Computed values

## orthorhombic InGa₆P₂As₅ [Imm2], neutral copper at an interstitial site, 28 atoms per supercell
DFT-HSE06 results
calculated widest gap near the Fermi level: 0.999 eV
calculated gap between filled and empty levels: 0.000 eV

## α-V₂O₅, selenium-on-oxygen substitution (1-fold site), 1 of 20 replaced
PBE0-1/3 results
calculated widest gap near the Fermi level: 3.400 eV
calculated gap between filled and empty levels: 3.400 eV
lab value: undoped V2O5 (orthorhombic layered (Pmmn)): optical gap 2.38 eV (optical reflectance)